Calculated properties

Compound, Symmetry, Case, Method, Remark, Result, measured
Cu4Si2Ti3 (10-10), No. 189, 10.5 Å thick layer, DFT-HSE06, -, computed bandgap energy 0.00 eV, -
MgSnIn4Se8, R3m, "neutral In vacancy (4-fold site), 28-atom cell, from the pure elements", PET-OMAD-S (machine-learned potential), -, formation energy 0.57 eV, -
AuSe3SrY (010), No. 11, 4.1 Å thick layer, DFT-PBEsol, -, ionisation energy 5.04 eV, -
As2YbZn2, No. 164, "neutral V_{As} defect, 30-atom cell, μ_i = μ_i(pure element)", DFT-r2SCAN, doubtful, formation energy 2.75 eV, -
GePtZr2, No. 11, -, DFT-PBEsol, -, frequency of the lowest Γ-point optical mode (negative values denote imaginary frequencies) 73.67 cm⁻¹, -
MoNi5Pt6 (001), No. 71, 5.7 Å thick layer, DFT-PBEsol, doubtful, magnetic moment per atom 0.13 μ_B/atom, -
Au8Ge, I4/mmm, -, DFT-r2SCAN, -, ΔH_f 0.07 eV per atom, -
Co7Al, Fm-3m, "neutral Al vacancy, 32-atom cell", DFT-PBEsol, -, density of states within about 0.4 eV of the Fermi energy 1.351 states/eV per atom; spin polarization near the Fermi level -54.22 %; total spin moment per cell 40.41 μB; maximum spin magnetic moment on a single atom 1.608 μB, -
Sr2MgIr4Ge3, P-4m2, "Li substituting for Mg, 1 in 4", HSE03, -, density of states within about 0.4 eV of the Fermi energy 0.306 states/eV per atom, -
AsB3PSb (010), No. 8, 6.8 Å thick layer, DFT-r2SCAN, -, CBM depth below vacuum 4.75 eV, -
CrBO4, I-4, "(100) surface, 4.6 Å film", WC, -, magnetic moment per atom 0.17 μ_B/atom, -
Br2Cl2MgRb2, No. 139, -, DFT-r2SCAN, -, length of lattice vector a 5.022 Å; length of lattice vector c 17.02 Å, -
Ca2InZn3 (010), No. 8, 9.1 Å thick layer, DFT-PBEsol, -, E_vac − E_F 3.69 eV, -
CaGa4O7, No. 15, "P_{O} defect (site 1 of 4), sublattice concentration 1/14", MACE-MPA-0 (machine-learned potential), -, ΔE_sub 5.19 eV, -
Hf2ZrTiN4, R-3m, -, DFT-HSE06, doubtful: it includes the strain energy of another functional's geometry, ΔH_f -1.78 eV per atom, -
CoGeMn (10-10), No. 194, 7.0 Å thick layer, DFT (LDA), -, magnetic moment per atom 1.04 μ_B/atom, -
C6Nb2Sc3Ta (010), No. 12, 4.8 Å thick layer, DFT-PBEsol, -, E_vac − E_F 3.84 eV, -
Ca2V2O7 (calcium pyrovanadate), No. 12, "(110) facet, 5.6 Å thick layer", HISS, -, computed E_g^dir 5.692 eV, "bulk Ca2V2O7 (P-1): band gap = 2.67 eV (powder, UV-visible absorption edge)"
Zr3AlS, Cmcm, "neutral S interstitial, 30-atom cell", DFT-r2SCAN, -, maximum atomic displacement in the host lattice 0.489 Å, -
I6Pb2Sr, No. 12, -, rVV10, -, computed bandgap energy 2.07 eV, -
BaAu2GeTe4, I222, "(010) surface, 4.0 Å film", DFT-r2SCAN, -, CBM depth below vacuum 3.79 eV, -
ZnPo (zinc polonide), No. 216, -, SCAN0, -, computed largest eigenvalue gap in the neighborhood of the Fermi level 1.185 eV; computed electronic gap between occupied and empty levels 1.185 eV, -
IrNb4Pd3Si4, No. 6, "Ta_{Nb} defect (site 3 of 4), sublattice concentration 1/8", DFT-r2SCAN, -, length of lattice vector a 6.445 Å; cell parameter along the b axis 3.770 Å; length of lattice vector c 7.394 Å; average distance from the dopant site to its 13 nearest neighbors 2.889 Å; atomic volume change ΔΩ/Ω_0 -0.124 %, -
SrS3 (strontium trisulfide), No. 41, "(100) facet, 6.7 Å thick layer", DFT-HSE06, -, mean nearest-neighbour (NN) spacing 2.288 Å; z_max − z_min of the slab's atomic positions 5.265 Å; closest atom–atom distance 2.064 Å, -
Ni4P2Zr (001), No. 136, 5.3 Å thick layer, r2SCAN+rVV10, -, computed bandgap energy 0.00 eV, -
CuSc6Te2, No. 189, -, rMS-RPBEl, -, ΔH_f -0.65 eV per atom, -
BaCa (100), No. 129, 14.0 Å thick layer, r2SCAN+SOC, doubtful: it includes the strain energy of another functional's geometry, specific surface energy 0.41 J m⁻², -
BiSeY (100), No. 129, 10.6 Å thick layer, AM05, -, E_vac − E_F 4.35 eV, -
AgCu3Ti2 (11-20), No. 156, 8.1 Å thick layer, DFT-r2SCAN, -, mean nearest-neighbour (NN) spacing 2.462 Å; z_max − z_min of the slab's atomic positions 7.839 Å; closest atom–atom distance 2.318 Å, -
MgRhZn (001), No. 139, 20.4 Å thick layer, DFT-r2SCAN, -, mean nearest-neighbour (NN) spacing 2.587 Å; z_max − z_min of the slab's atomic positions 18.48 Å; closest atom–atom distance 2.519 Å, -
FeLa2LiO6, No. 148, "Ta_{La} defect, sublattice concentration 1/8", PBEsol+U, not the ground state, computed largest eigenvalue gap in the neighborhood of the Fermi level 0.931 eV; computed electronic gap between occupied and empty levels 0.033 eV, -
CuSn2 (110), No. 225, 11.3 Å thick layer, DFT-r2SCAN, -, mean nearest-neighbour (NN) spacing 2.719 Å; z_max − z_min of the slab's atomic positions 9.199 Å; closest atom–atom distance 2.624 Å, -